Computed values

At the r²SCAN level, CdBeS2 [Pna21] shows an elastic stiffness constant C44 of 32.6 GPa, an elastic stiffness constant C55 of 27.6 GPa and an elastic stiffness constant C66 of 36.5 GPa.
According to r2SCAN+U and HSE06, NiRhTaO6 [P42nm] has an elastic stiffness constant C11 of 255 GPa, an elastic stiffness constant C12 of 179 GPa, an elastic stiffness constant C13 of 155 GPa, an elastic stiffness constant C33 of 372 GPa, an elastic stiffness constant C44 of 102 GPa and an elastic stiffness constant C66 of 190 GPa.
At the r2SCAN+rVV10 and r2SCAN level, Hg3BeTe4 [P-43m] shows an elastic stiffness constant C11 of 61.3 GPa, an elastic stiffness constant C12 of 40.3 GPa and an elastic stiffness constant C44 of 23.9 GPa.
According to r²SCAN, Cs3Ta(O2)4 [I-42m] has an elastic stiffness constant C11 of 65.3 GPa, an elastic stiffness constant C12 of 22.8 GPa, an elastic stiffness constant C13 of 15.9 GPa, an elastic stiffness constant C33 of 43.7 GPa, an elastic stiffness constant C44 of 8.7 GPa and an elastic stiffness constant C66 of 8.8 GPa.
According to r²SCAN, BiNb3(PO4)6 [R3] has an elastic stiffness constant C15 of 1.4 GPa.
According to r²SCAN, CaLaAl3O7 [P21] has an elastic stiffness constant C11 of 198 GPa, an elastic stiffness constant C12 of 70.5 GPa, an elastic stiffness constant C13 of 70.9 GPa, an elastic stiffness constant C22 of 209 GPa, an elastic stiffness constant C23 of 90.8 GPa and an elastic stiffness constant C33 of 205 GPa.
According to r2SCAN+rVV10 and r2SCAN, GeSe2 [Fdd2] has an elastic stiffness constant C44 of 7.3 GPa, an elastic stiffness constant C55 of 17.3 GPa and an elastic stiffness constant C66 of 13.5 GPa.
According to r²SCAN, Ca3Ga3TaSi2O14 [P321] has an elastic stiffness constant C11 of 160 GPa, an elastic stiffness constant C12 of 77.6 GPa, an elastic stiffness constant C13 of 80.3 GPa, an elastic stiffness constant C33 of 229 GPa, an elastic stiffness constant C44 of 31.6 GPa and an elastic stiffness constant C14 of -0.6 GPa. In experiments on Ca3Ga3TaSi2O14 (P321), the C11 is 156.3 GPa (impedance and pulse-echo), the C12 is 74.6 GPa (296 K, at constant electric field), the C13 is 85.5 GPa (impedance and pulse-echo), the C33 is 218.3 GPa (4.2 K, ultrasonic pulse-echo) and the C44 is 41.5 GPa (impedance and pulse-echo).
According to r²SCAN, FeAs4 [C2221] has an elastic stiffness constant C11 of 268 GPa, an elastic stiffness constant C12 of 69.3 GPa, an elastic stiffness constant C13 of 34.4 GPa, an elastic stiffness constant C22 of 219 GPa, an elastic stiffness constant C23 of 30.5 GPa and an elastic stiffness constant C33 of 251 GPa.
At the r²SCAN level, Aurivillius-phase PbBi2Nb2O9 [Cmc21] shows an elastic stiffness constant C44 of 15.8 GPa, an elastic stiffness constant C55 of 56.8 GPa and an elastic stiffness constant C66 of 55.1 GPa.
At the r²SCAN level, KBePO4 [Pna21] shows an elastic stiffness constant C11 of 74.1 GPa, an elastic stiffness constant C12 of 37.5 GPa, an elastic stiffness constant C13 of 48.7 GPa, an elastic stiffness constant C22 of 128 GPa, an elastic stiffness constant C23 of 29.0 GPa and an elastic stiffness constant C33 of 143 GPa.
At the r²SCAN level, K2ZnP4O12 [Cc] shows an elastic stiffness constant C44 of 25.0 GPa, an elastic stiffness constant C55 of 26.6 GPa, an elastic stiffness constant C66 of 22.3 GPa, an elastic stiffness constant C15 of -3.9 GPa, an elastic stiffness constant C25 of 7.4 GPa and an elastic stiffness constant C35 of -4.9 GPa.